First-principles data

Within r2SCAN, rhombohedral MgNiSn$_2$O$_6$ (R3, No. 146) (alternating spin-up and spin-down (10$\bar{1}$0) planes) is found to have a largest local spin magnetic moment μ$_{spin}$ of 1.692 μ_B and an energy with respect to the ferromagnetically initialized state of -1.04 meV per Ni atom.

tetragonal K$_3$FeO$_4$ (I4/mmm, No. 139) was studied in HSE03, where its largest local spin magnetic moment μ$_{spin}$ equals 3.170 μ_B.

orthorhombic HfZrMoTiO$_8$ (P222, No. 16) (+1.6% strain applied along the [010] axis) was studied in LDA, where its largest local spin magnetic moment μ$_{spin}$ equals 0.916 μ_B.

trigonal CsScMnI$_6$ (P312, No. 149) (+1.5% equibiaxial strain in (0001)) was studied in r2SCAN, where its largest local spin magnetic moment μ$_{spin}$ equals 4.568 μ_B.

tetragonal Co$_3$Zn$_2$ (P4/mmm, No. 123) was studied in optPBE-vdW, where its largest local spin magnetic moment μ$_{spin}$ equals 1.674 μ_B.

Within PBEsol+U, CuMnO2 (P-1) (-1% uniaxial strain along [100]) is found to have a largest local spin magnetic moment μ$_{spin}$ of 3.795 μ_B. In experiments on unstrained CuMnO2 (triclinic, magnetically ordered, P-1), the ordered moment is 3.05 μB (powder, for Mn, earlier neutron diffraction).

Within LDA+U, orthorhombic Sc$_2$MnTeO$_8$ (Cmmm, No. 65) (FM spin arrangement) is found to have a largest local spin magnetic moment μ$_{spin}$ of 2.803 μ_B.

Na2VS2F (C2/m) (+1.12% shear strain between [010] and [100]) was studied in r2SCAN, where its largest local spin magnetic moment μ$_{spin}$ equals 1.664 μ_B.

Within HSE06, orthorhombic VSe (Cmcm, No. 63) is found to have a largest local spin magnetic moment μ$_{spin}$ of 2.506 μ_B.

orthorhombic Fe$_5$BiSe$_4$ (Immm, No. 71) was studied in HSE06 (remark: not the ground state), where its largest local spin magnetic moment μ$_{spin}$ equals 3.667 μ_B.

Within rev-vdW-DF2+SOC, trigonal CrSCl (P3m1, No. 156) is found to have a largest local spin magnetic moment μ$_{spin}$ of 2.913 μ_B and a magnitude of the largest atomic orbital magnetic moment of 0.018 μ_B.

Within HISS, CaMnCl5 (C2/c) is found to have a largest local spin magnetic moment μ$_{spin}$ of 3.892 μ_B.

Within LAK, NaNiF3 (Pm-3m) is found to have a largest local spin magnetic moment μ$_{spin}$ of 1.715 μ_B. Measurements on NaNiF3 (perovskite, Pnma) find an ordered moment of 2.2 μB (for Ni, neutron diffraction).

monoclinic Na$_3$Mn$_2$BiO$_6$ (C2, No. 5) was studied in EV93, where its largest local spin magnetic moment μ$_{spin}$ equals 3.583 μ_B.

monoclinic FeGaO$_4$ (P2$_1$/c, No. 14) was studied in r2SCAN (remark: not the ground state), where its largest local spin magnetic moment μ$_{spin}$ equals 2.357 μ_B.

Within vdW-DF2, orthorhombic KNp$_2$Te$_6$ (Immm, No. 71) (+1% equibiaxial strain in (001)) (remark: doubtful: the k-mesh, or the interpolation on it, may be too coarse) is found to have a largest local spin magnetic moment μ$_{spin}$ of 3.404 μ_B.

Within LDA, orthorhombic UPt (Cmcm, No. 63) (+2.4% equibiaxial strain in (001)) (remark: doubtful: a label or description may not fit the structure that was computed) is found to have a largest local spin magnetic moment μ$_{spin}$ of 0.479 μ_B.

rhombohedral AgNi$_2$IO$_6$ (R3, No. 146) (+1% equibiaxial strain in (0001)) was studied in HISS (remark: not the ground state), where its largest local spin magnetic moment μ$_{spin}$ equals 1.803 μ_B, its E$_{strain}$ equals 2.031 meV atom⁻¹ and its average in-plane stress (σ$_{xx}$ + σ$_{yy}$)/2 (tensile > 0) equals 2.838 GPa.

SmAsO4 (I41/a) was studied in PBEsol+SOC, where its largest local spin magnetic moment μ$_{spin}$ equals 4.920 μ_B and its magnitude of the largest atomic orbital magnetic moment equals 2.110 μ_B.

Within PBEsol, rhombohedral RbErS$_2$ (R$\bar{3}$m, No. 166) (pressure: 4 GPa) is found to have a largest local spin magnetic moment μ$_{spin}$ of 2.721 μ_B.

Within HSE06, KCr2F7 (Cmmm) (on the lattice of KTi2F7) is found to have a largest local spin magnetic moment μ$_{spin}$ of 2.559 μ_B.

Within HSE06, La2CuN3 (Immm) is found to have a largest local spin magnetic moment μ$_{spin}$ of 0.106 μ_B.

Within OFR2, monoclinic Pd$_2$CrTe$_4$ (C2/m, No. 12) (↑↑↓↓) is found to have a largest local spin magnetic moment μ$_{spin}$ of 2.890 μ_B and a ΔE relative to the FM-initialised state of 13.47 meV per Cr atom.

monoclinic C$_{14}$H$_{24}$N$_2$NiO$_{15}$P$_4$ (C2/c, No. 15) (pressure: 2 GPa) was studied in LDA, where its largest local spin magnetic moment μ$_{spin}$ equals 1.518 μ_B.